Computed values

Calculations on PbGeTe₃ in #162 with vdW-DF3-opt2 yield a density of states within about 0.4 eV of the Fermi level of 0.518 states/eV per atom. Calculations on chalcostibite CuSbS2 in Pnma (-2.4% biaxial strain in the (001) plane) with DFT-HSE06 yield a volume of 20.5 Å³ per atom. In experiments on unstrained CuSbS2 (Pnma), the volume is 20.70 Å³/atom (diffraction). Calculations on PbSnGeCSi₈ in #1 with DFT-r2SCAN yield a density of states within about 0.4 eV of the Fermi level of 0.092 states/eV per atom, a highest zone-centre vibration of the computed cell of 688.8 cm⁻¹ and an energy of mixing from SnPbGe2Si8 and SnPbC2Si8 in the P1 structure of 20.65 meV/atom. Calculations on Al₃B₃As₄Sb₂ in #156 ((0001) biaxial strain, ε = +0.75%) with DFT-r2SCAN yield an energy relative to the unstrained cell of 1.251 meV/atom and a mean in-plane stress, positive in tension of 1.317 GPa. Calculations on Rh₃Nb in #221 ((110) biaxial strain, ε = +1.5%) with r2SCAN-L yield a volume of 15.0 Å³ per atom. In experiments on unstrained Rh3Nb (Pm-3m), the volume is 14.43 Å³/atom (diffraction). With DFT-r2SCAN, we obtain for AgCs₂Cl in #63 a lattice constant a of 5.095 Å, a lattice constant b of 28.14 Å, a lattice constant c of 4.984 Å, a density of 3.803 g/cm³ and a mean distance to the nearest neighbour of 3.310 Å. With DFT-r2SCAN, we obtain for PbHf₂Sr₃O₉ in #164 (lattice fixed to that of Ba₃Hf₂PbO₉) a calculated band gap of 3.30 eV. Calculations on ZrZnCu4 in F-43m with AM05 yield a volume of 13.4 Å³ per atom.